{"compound": "Zr2Te", "space_group": "Cmcm, No. 63", "method": "HSE", "remark": "doubtful: it includes the strain energy of another functional's geometry", "formation energy [eV per atom]": -0.61}
{"compound": "TaIr3Al2", "space_group": "P4/mmm, No. 123", "method": "SCAN", "remark": "doubtful: it includes the strain energy of another functional's geometry", "formation energy [eV per atom]": -1.08}
{"compound": "SnSi4O9", "space_group": "C2", "method": "MACE-MPA-0 (machine-learned potential)", "shear modulus (Hill average) [GPa]": 55.04, "Young's modulus (Hill average) [GPa]": 141.6, "Poisson's ratio (Hill average)": 0.286, "longitudinal speed of sound in a polycrystal [km/s]": 6.886, "transverse speed of sound in a polycrystal [km/s]": 3.769, "elastic Debye temperature [K]": 554.6}
{"compound": "PbHg4Se5", "space_group": "I-4m2, No. 119", "method": "PET-OMat-S (machine-learned potential)", "volume [Å³ per atom]": 32.7}
{"compound": "Rb4AuI2Cl", "space_group": "P-1, No. 2", "method": "r²SCAN", "formation energy [eV per atom]": -1.52}
{"compound": "Hf4C3Se", "space_group": "Cmmm, No. 65", "method": "DFT-LDA", "density of states within about 0.2 eV of the Fermi level [states/eV per atom]": 0.257}
{"compound": "Mo3RuIrPt", "space_group": "Amm2", "system": "-1.2% uniaxial strain along [001]", "method": "r²SCAN", "volume [Å³ per atom]": 14.8}
{"compound": "TaWAs2", "space_group": "Imm2, No. 44", "method": "HISS", "calculated band gap [eV]": 0.00}
{"compound": "VNbO4", "space_group": "P-4m2, No. 115", "method": "RPA@r2SCAN", "formation energy [eV per atom]": -2.55}
{"compound": "Fe3SnS2", "space_group": "P63/mmc, No. 194", "method": "DFT-LDA", "orbital moment of the most magnetic element [μB]": 0.061, "Poisson's ratio (Hill average)": 0.333}
{"compound": "ordered Ca0.5Sr0.5Sc2O4", "space_group": "P-31m, No. 162", "method": "rigid-ion Morse (force field)", "remark": "without LO-TO splitting", "highest zone-center phonon frequency [cm⁻¹]": 943}
{"compound": "Ca4Hf3O10", "space_group": "I4/mmm, No. 139", "method": "mTASK", "calculated band gap [eV]": 5.24}
{"compound": "Co2AuSn4", "space_group": "R-3m", "system": "at 2.5 GPa", "method": "r²SCAN", "lattice constant a [Å]": 4.128, "lattice constant c [Å]": 26.95, "density [g/cm³]": 9.890, "mean distance to the nearest neighbour [Å]": 2.600, "shortest distance from Sn to its first shell of neighbours [Å]": 2.570, "longest distance from Sn to its first shell of neighbours [Å]": 3.158}
{"compound": "GdVO4", "space_group": "P4/nbm, No. 125", "measured": "GdVO4 (I41/amd): volume = 13.86 Å³/atom (293 K, diffraction)", "method": "HSE12s", "volume [Å³ per atom]": 12.0}
{"compound": "YMnC", "space_group": "P42/mmc", "method": "r²SCAN", "remark": "not the ground state", "density of states within about 0.2 eV of the Fermi level [states/eV per atom]": 0.463, "spin polarisation near the Fermi level [%]": -27.58, "shear modulus (Hill average) [GPa]": 71.06, "Young's modulus (Hill average) [GPa]": 175.6, "elastic constant C11 [GPa]": 264.4, "elastic constant C12 [GPa]": 47.92}
{"compound": "U3RuRh2Sn3", "space_group": "P-6", "method": "optB88-vdW", "net magnetic moment [μB per atom]": 0.62}
{"compound": "Ti4CoCu", "space_group": "P4/mmm, No. 123", "method": "r2SCAN+SOC", "net magnetic moment [μB per atom]": 0.11}
{"compound": "Mn2CoGe", "space_group": "P4/mmm, No. 123", "method": "MACE-MPA-0 (machine-learned potential)", "remark": "without LO-TO splitting", "highest zone-center phonon frequency [cm⁻¹]": 267}
{"compound": "UAs2", "space_group": "Pnma, No. 62", "measured": "UAs2 (P4/nmm): ordered moment = 1.61 μB (for U, give or take 0.11, by neutron diffraction)", "method": "HSE12s", "density of states within about 0.4 eV of the Fermi level [states/eV per atom]": 0.111, "spin polarisation near the Fermi level [%]": 23.47, "largest spin moment on one atom [μB]": 1.911}
{"compound": "ordered CsCaP0.5As0.5", "space_group": "P4mm, No. 99", "method": "HSE", "calculated band gap [eV]": 2.31}
{"compound": "Ag5Al4", "space_group": "Immm", "system": "+2.4% biaxial strain in the (010) plane", "method": "r²SCAN", "density of states within about 0.2 eV of the Fermi level [states/eV per atom]": 0.336, "energy relative to the unstrained cell [meV/atom]": 3.897, "mean in-plane stress, positive in tension [GPa]": 1.851}
{"compound": "CrNi4Au3", "space_group": "I4/mmm", "method": "GGA-PBEsol", "net magnetic moment [μB per atom]": 0.37}
{"compound": "SnSTe", "space_group": "P3m1, No. 156", "method": "LDA (VWN)", "remark": "doubtful: it includes the strain energy of another functional's geometry", "energy relative to the P2/m structure [meV/atom]": 40.94}
{"compound": "SiTe", "space_group": "C2", "system": "+1% uniaxial strain along [100], other dimensions held", "measured": "unstrained SiTe (amorphous): optical gap = 1.24 eV (mobility edge to mobility edge transition, pump-probe reflectivity)", "method": "HSE06+D3", "calculated band gap [eV]": 0.75}
{"compound": "ordered Cu2Cd0.5Hg0.5I4", "space_group": "Amm2, No. 38", "method": "SCAN+rVV10", "mean electron effective mass [electron masses]": 0.28}
{"compound": "ordered BaZn3.5Cd0.5", "space_group": "P-4m2, No. 115", "method": "r²SCAN", "remark": "doubtful", "lattice constant c [Å]": 11.07}
{"compound": "Sr2WInO6", "space_group": "Fm-3m, No. 225", "method": "r²SCAN", "formation energy [eV per atom]": -2.56}
{"compound": "Ag2SiS3", "space_group": "P21/c", "system": "+3% biaxial strain in the (001) plane", "method": "HSE", "calculated smallest direct gap [eV]": 2.717}
{"compound": "TiMn2Fe5", "space_group": "I4/mmm, No. 139", "system": "at 5 GPa", "method": "GGA-PBEsol", "remark": "doubtful", "volume [Å³ per atom]": 10.7}
{"compound": "Mn5Fe", "space_group": "Cm, No. 8", "system": "-0.8% biaxial strain in the (100) plane", "method": "PET-OMat-S (machine-learned potential)", "volume [Å³ per atom]": 10.5}
{"compound": "orthorhombic AgInS2", "measured": "AgInS2 (chalcopyrite, I-42d): refractive index = 2.5", "method": "HSE", "onset of strong absorption (10 per μm) [eV]": 3.053, "refractive index at 193 nm": 2.605, "extinction coefficient at 193 nm": 1.447}
{"compound": "face-centered cubic Ta", "measured": "Ta (P-421m): volume = 18.34 Å³/atom (diffraction)", "method": "GGA-PBEsol", "volume [Å³ per atom]": 18.2}